With revPBE, we obtain for monoclinic WGeSiO₆ [P2] (+3% uniaxial strain along [001]) a calculated minimum direct energy gap of 0.958 eV.
With PBE, we obtain for MgV3Sn [R-3m] an a of 5.432 Å and a lattice parameter c of 20.68 Å.
Calculations on Au4In3Sn [Pmm2] (-1.2% uniaxial strain along [001]) with r2SCAN+rVV10 yield a near-Fermi-level density of states (DOS, window half-width ≈ 0.2 eV) of 0.301 states/eV per atom and an axial stress under uniaxial loading (tensile positive) of -0.759 GPa.
Calculations on orthorhombic MnFe₃ [Pmm2] with PBE yield a near-Fermi-level density of states (DOS, window half-width ≈ 0.2 eV) of 1.181 states/eV per atom and an avg. Fermi velocity v_F of 2.908 10⁵ m/s.
With PBEsol, we obtain for monoclinic MgNiTe₄ [P2₁/c] a cell volume per atom of 24.8 Å3/atom.
Calculations on hexagonal GaTaC₂ [P6₃mc] (on the lattice of GaVC2) with PBE yield a lowest zone-center optical phonon frequency (negative if imaginary) of 47.68 cm^-1.
With r²SCAN, we obtain for NaLiMg2F6 [Amm2] (at 5 GPa) an a of 7.147 Å, a length of lattice vector b of 2.888 Å, a lattice parameter c of 9.335 Å, a density ρ of 3.319 g/cc, an average nearest-neighbor distance ⟨d_NN⟩ of 1.977 Å and a minimum first-shell coordination distance d_min of Na of 2.199 Å.
Calculations on HfZr3O8 [R-3m] with PBEsol yield an a of 3.577 Å, a lattice parameter c of 35.05 Å, a density ρ of 7.441 g/cc and an average nearest-neighbor distance ⟨d_NN⟩ of 2.187 Å.
Calculations on tetragonal BaTi₂HfO₆ [P4/mmm] with PBEsol yield a near-Fermi-level density of states (DOS, window half-width ≈ 0.2 eV) of 0.472 states/eV per atom.
Calculations on tetragonal BaPtSi₃ [I4mm] (-1.5% uniaxial strain along [001], other dimensions held) with PBEsol yield a calculated band gap of 0.00 eV. When unstrained BaPtSi3 (I4mm) is measured, the band gap is 0 eV (a metal, no gap).
Calculations on orthorhombic ordered Sn₀.₅Ge₀.₅N [Ima2] (-2.25% biaxial strain in the (001) plane, other dimensions held) with r²SCAN yield an average electron effective mass of 0.26 m0.
Calculations on cubic CsKAgBiBr₆ [F-43m] (+2.25% biaxial strain in the (110) plane) with PBEsol yield a cell volume per atom of 35.4 Å3/atom.
Calculations on orthorhombic ZnMnTe₂ [Pmmm] (+2.25% biaxial strain in the (010) plane, other dimensions held) with PBE yield a calculated band gap of 0.00 eV. Experimentally, unstrained ZnMnTe2 (alloy, F-43m) has an optical gap of 2.0 eV (UV-vis-NIR absorption edge).
Calculations on ZrGeSi2O8 [Pm] with PBEsol yield a calculated minimum direct energy gap of 1.457 eV.
With PBEsol, we obtain for monoclinic Si₆GeSn₅ [Cm] (+2.25% shear strain between [010] and [001]) an E(ε) − E(0) of 0.966 meV per atom and a shear stress τ of 0.501 GPa.
Calculations on CuAl5 [P-3m1] (on the lattice of TiAl5) with PET-MAD-S 1.6 (machine-learned potential) yield a modulus of rigidity (Hill average) of 14.75 GPa, a VRH-averaged elastic modulus E of 41.40 GPa, an elastic stiffness constant C11 of 98.27 GPa, an elastic stiffness constant C12 of 57.47 GPa, an elastic stiffness constant C13 of 53.81 GPa and an elastic stiffness constant C33 of 117.9 GPa.
With PBE+D3(BJ), we obtain for monoclinic selenium [C2/m] (at 1.5 GPa) a ΔH relative to P3121 of 80.67 meV per atom.
With AM05, we obtain for tetragonal ordered Hg₀.₈Zn₀.₂Te [I-4m2] (+0.75% biaxial strain in the (110) plane) a cell volume per atom of 34.8 Å3/atom.
Calculations on Ir4GeSi3 [R3] with PET-OMat-S (machine-learned potential) yield a ΔH_f of -0.46 eV/atom.
With PBE, we obtain for Si2CGe [R3m] (-1% biaxial strain in the (0001) plane) an a of 3.424 Å, a lattice parameter c of 17.99 Å, a density ρ of 3.842 g/cc, an average nearest-neighbor distance ⟨d_NN⟩ of 2.041 Å, a minimum first-shell coordination distance d_min of C of 1.913 Å and a longest C–X distance (X = first-shell neighbor) of 2.048 Å.
Calculations on cubic indium suboxide [Pn-3m] with LDA yield a near-Fermi-level density of states (DOS, window half-width ≈ 0.2 eV) of 0.517 states/eV per atom.
Calculations on orthorhombic Sc₂Sb₂SeSTe₄ [Imm2] with PBE (remark: doubtful) yield a near-Fermi-level density of states (DOS, window half-width ≈ 0.2 eV) of 0.470 states/eV per atom.
Calculations on orthorhombic Ni₂PbSb₃O₈ [Ama2] with r²SCAN yield a calculated E_CBM − E_VBM over the mesh k-points only (may exceed the true E_g, taken as 0 if below 0.1 eV) of 0.00 eV.
With PBE+U, we obtain for orthorhombic Tl₂MnO₃ [Pnma] an a of 10.11 Å, a length of lattice vector b of 3.102 Å and a lattice parameter c of 12.33 Å.
Calculations on monoclinic Cd₂ZnCl₆ [C2/m] with PBE+D3(BJ) yield a calculated band gap of 3.59 eV.
Calculations on monoclinic Y₂ScInN₄ [Cm] (-2% biaxial strain in the (001) plane) with r²SCAN yield a cell volume per atom of 13.1 Å3/atom.
Calculations on trigonal TiSn₂SSe₅ [P3m1] with r2SCAN+D3(BJ) yield a cell volume per atom of 24.3 Å3/atom.
Calculations on pyrochlore lutetium titanate [Fd-3m] with vdW-DF2 yield a calculated minimum direct energy gap of 2.704 eV.
Calculations on tetragonal ordered Ti₀.₅Zr₀.₅O₂ [P-4m2] (on the lattice of HfZrO4) with PBEsol yield an average nearest-neighbor distance ⟨d_NN⟩ of 2.006 Å and an average nearest-neighbor distance at the 4-coordinate Ti site of 1.980 Å.
Calculations on FeGe2 [Fmmm] (+3% shear strain between [100] and [001]) with SevenNet-0 (machine-learned potential) yield an E(ε) − E(0) of -0.052 meV per atom and a shear stress τ of -0.042 GPa.
With rev-vdW-DF2, we obtain for Sn2Si4C5Ge [P3m1] (+2% biaxial strain in the (0001) plane) an ε_⊥ (normal to the (0001) plane) of -0.344 %.
With PBEsol, we obtain for cubic potassium hexabromoselenate [Fm-3m] (+2.25% biaxial strain in the (001) plane) a cell volume per atom of 31.4 Å3/atom. As measured, unstrained K2SeBr6 (Fm-3m) has a volume of 30.91 Å³/atom (diffraction).